TiRuRhIn in F-43m
functional: r²SCAN
lattice parameter a: 6.264 Å
mass density: 9.909 g/cm³
average nearest-neighbour interatomic distance: 2.712 Å
shortest interatomic distance: 2.712 Å

Y2Au2Pb in P42/mnm, Sb-on-Pb substitution (SbPb), 1/8 substitution
functional: r²SCAN
lattice parameter a: 7.965 Å
lattice parameter c: 7.528 Å
mean distance between the dopant and its 14 nearest neighbours: 3.450 Å
volume change per atom: -0.092 %

Ir3Ni5 in Cmmm
functional: r²SCAN
lattice parameter a: 7.108 Å
lattice constant b: 7.345 Å
lattice parameter c: 3.661 Å

V3Te2 in I4/mmm
functional: r²SCAN+D3(BJ)
lattice parameter a: 3.271 Å
lattice parameter c: 17.68 Å
mass density: 7.164 g/cm³
average nearest-neighbour interatomic distance: 2.661 Å
average layer spacing d_avg: 8.840 Å

Sn2Sb2STe4 in P-3m1, Se-on-Te substitution (SeTe) (6-fold site), 1/16 substitution
functional: r²SCAN+rVV10
lattice parameter a: 4.279 Å
lattice parameter c: 17.27 Å
mean distance between the dopant and its 6 nearest neighbours: 3.052 Å
volume change per atom: -0.622 %

W2IrRh5 in Amm2
functional: r²SCAN
lattice parameter a: 4.353 Å
lattice constant b: 5.465 Å
lattice parameter c: 9.488 Å
mass density: 15.81 g/cm³
average nearest-neighbour interatomic distance: 2.684 Å
average distance between W and its 12 nearest neighbours: 2.712 Å

Sc3RhAu2 in P4/mmm
functional: r²SCAN
lattice parameter a: 3.304 Å
lattice parameter c: 10.13 Å

Y3Cu2Ga7 in C2/m
functional: r²SCAN
lattice parameter a: 9.392 Å
lattice constant b: 5.422 Å
lattice parameter c: 8.913 Å

Cd2HgTe3 in P3m1
functional: r²SCAN
lattice parameter a: 4.642 Å
lattice parameter c: 22.71 Å

Y2InN in R-3m, C-on-N substitution (CN), 1/7 substitution
functional: r²SCAN
lattice parameter a: 3.545 Å
lattice parameter c: 23.54 Å
mean distance between the dopant and its 6 nearest neighbours: 2.462 Å
volume change per atom: 0.991 %

BaMg6Ag4 in P-6m2
functional: r²SCAN
lattice parameter a: 7.914 Å
lattice parameter c: 4.603 Å
mass density: 4.753 g/cm³
average nearest-neighbour interatomic distance: 2.875 Å
average distance between Ag and its 8 nearest neighbours: 2.885 Å

Ti2TaMn in P4/mmm, Mo-on-Ti substitution (MoTi), 1/16 substitution
functional: r²SCAN
lattice parameter a: 2.991 Å
lattice parameter c: 6.836 Å
mean distance between the dopant and its 13 nearest neighbours: 2.814 Å
volume change per atom: -0.278 %

NbW3S6Se2 in P-6m2
functional: r²SCAN+rVV10
lattice parameter a: 3.234 Å
lattice parameter c: 25.23 Å

ordered Sr1.25Ca0.75Si in Pm, Ge-on-Si substitution (GeSi) (site 4 of 4), 1/8 substitution
functional: HSE06
lattice parameter a: 8.124 Å
lattice constant b: 4.984 Å
lattice parameter c: 9.247 Å
mean distance between the dopant and its 9 nearest neighbours: 3.317 Å
volume change per atom: 0.196 %

ordered W0.25Mo0.75S1.5Te0.5 in Pm, Re-on-Mo substitution (ReMo) (site 1 of 3), 1/6 substitution
functional: r²SCAN+rVV10
lattice parameter a: 5.630 Å
lattice constant b: 3.251 Å
lattice parameter c: 13.13 Å
mean distance between the dopant and its 6 nearest neighbours: 2.494 Å
volume change per atom: -0.287 %

In3Al2P4Sb in Cm
functional: r²SCAN
lattice parameter a: 7.192 Å
lattice constant b: 4.152 Å
lattice parameter c: 17.15 Å

Hg2Zn3S3Te2 in Cm
functional: r²SCAN
lattice parameter a: 7.146 Å
lattice constant b: 4.147 Å
lattice parameter c: 17.39 Å
mass density: 6.169 g/cm³
average nearest-neighbour interatomic distance: 2.454 Å
average distance between Zn and its 4 nearest neighbours: 2.492 Å

zinc-blende cadmium sulfide
functional: PBEsol
lattice parameter a: 5.834 Å
mass density: 4.832 g/cm³
average nearest-neighbour interatomic distance: 2.526 Å
average distance between S and its 4 nearest neighbours: 2.526 Å
expt.: a = 5.82 Å (zincblende, synthetic), density 4.82 g/cm³ (cubic)

ordered Cd0.6Zn0.4Se0.2Te0.8 in R3m
functional: r²SCAN
lattice parameter a: 4.446 Å
lattice parameter c: 54.73 Å

ScPdGa4 in P21/m, Si substituting for Ga (5-fold site), 1 in 16
functional: r²SCAN
lattice parameter a: 4.111 Å
lattice constant b: 6.617 Å
lattice parameter c: 7.753 Å
mean distance between the dopant and its 5 nearest neighbours: 2.524 Å
volume change per atom: -0.555 %

GdScSb in P4/nmm
functional: PBEsol
lattice parameter a: 4.305 Å
lattice parameter c: 8.187 Å
mass density: 7.089 g/cm³
average nearest-neighbour interatomic distance: 3.064 Å
shortest interatomic distance: 3.029 Å

Ce2Si7 in Cmmm
functional: r²SCAN
lattice parameter a: 7.029 Å
lattice constant b: 9.926 Å
lattice parameter c: 4.455 Å
mass density: 5.095 g/cm³
average nearest-neighbour interatomic distance: 2.625 Å
shortest interatomic distance: 2.501 Å
expt.: a = 7.089, b = 9.964, c = 4.487 Å (on the paper's own axes)

lead dioxide (PbO2) in Pnma, Cd-on-Pb substitution (CdPb), 1/8 substitution
functional: r²SCAN
lattice parameter a: 8.084 Å
lattice constant b: 3.520 Å
lattice parameter c: 5.602 Å
mean distance between the dopant and its 7 nearest neighbours: 2.310 Å
volume change per atom: -0.379 %

Ga3Al5As8 in Pmm2, Si substituting for Ga (site 1 of 2), 1 in 6
functional: r²SCAN
lattice parameter a: 4.058 Å
lattice constant b: 7.990 Å
lattice parameter c: 11.24 Å
mean distance between the dopant and its 4 nearest neighbours: 2.399 Å
volume change per atom: -0.235 %

gamma-Nb4N3 in I4/mmm, Co substituting for Nb (4-fold site), 25% Co
functional: r²SCAN
lattice parameter a: 4.339 Å
lattice parameter c: 8.234 Å
mean distance between the dopant and its 4 nearest neighbours: 2.060 Å
volume change per atom: -6.914 %

Sr2Bi2O2Te3 in C2/m
functional: r²SCAN
lattice parameter a: 14.43 Å
lattice constant b: 4.298 Å
lattice parameter c: 9.745 Å

CdZnSSe in Pm, Bi substituting for S (site 1 of 4), 12.5% Bi
functional: r²SCAN
lattice parameter a: 7.062 Å
lattice constant b: 4.070 Å
lattice parameter c: 13.70 Å
mean distance between the dopant and its 4 nearest neighbours: 2.730 Å
volume change per atom: 2.614 %

SrHOBr in C2/m, N-on-O substitution (NO), 1/8 substitution
functional: PBEsol
lattice parameter a: 10.89 Å
lattice constant b: 4.290 Å
lattice parameter c: 7.200 Å
d_avg (doped site to nearest atom): 1.039 Å
volume change per atom: 0.254 %

Ca2HfPt7P3 in F222, Pd substituting for Pt (site 2 of 4), 1 in 14
functional: r²SCAN
lattice parameter a: 5.728 Å
lattice constant b: 5.734 Å
lattice parameter c: 27.23 Å
mean distance between the dopant and its 3 nearest neighbours: 2.335 Å
volume change per atom: 0.035 %

Pd6BiAs in C2/m
functional: PBEsol
lattice parameter a: 7.767 Å
lattice constant b: 4.507 Å
lattice parameter c: 7.730 Å
mass density: 12.00 g/cm³
average nearest-neighbour interatomic distance: 2.617 Å
average distance between Bi and its 14 nearest neighbours: 2.964 Å

ordered Zr0.875Ti0.125N in P4/mmm, Nb-on-Zr substitution (NbZr) (site 2 of 3), 1/14 substitution
functional: r²SCAN
lattice parameter a: 6.417 Å
lattice parameter c: 4.544 Å
mean distance between the dopant and its 6 nearest neighbours: 2.281 Å
volume change per atom: -0.739 %

Ca3Mg3Pd5AuGa6 in P31m, middle one of the dopant pairs
functional: r²SCAN
lattice parameter a: 7.593 Å
lattice parameter c: 13.86 Å
shortest Au–Au distance: 4.384 Å